DFT (r2SCAN) predicts that Zn9Te2SeC9 in P-62m has a calculated density of 5.921 g/cc, a ⟨d_NN⟩ of 1.932 Å, a lattice parameter along the a axis of 6.218 Å, a c of 8.632 Å and a first-shell ⟨d⟩ at the Zn site of 2.467 Å.
HSE06+D3 gives tetragonal carbon dioxide in P4_2/mnm an absorption edge at α = 10 μm⁻¹ of 10.04 eV, a reflectivity at 589 nm of 3.257 %, an optical constant n at 589 nm of 1.440, an optical extinction coefficient at a wavelength of 589 nm of 0.000, an optical constant n at 193 nm of 1.556 and an optical extinction coefficient at a wavelength of 193 nm of 0.000. Experimentally, CO2 (solid, Pa-3) has a refractive index of 1.41 (at 589 nm).
DFT (r2SCAN) predicts that triclinic C4H10Se in P1 (remark: doubtful: the k-points may have missed a band edge, or a crossing of bands) has an effective mass of electrons of 1.19 m_0.
hybrid DFT (HSE06) gives tetragonal Ba3Sc2Cu2O5S2 in I4/mmm (ε_biax = +1% in the (110) plane, all other strains zero) a calculated smallest valence-to-conduction band gap at the same k-point of 2.995 eV. When unstrained Ba3Sc2Cu2O5S2 (I4/mmm) is measured, the band gap is 3.27 eV (powder, diffuse reflectance).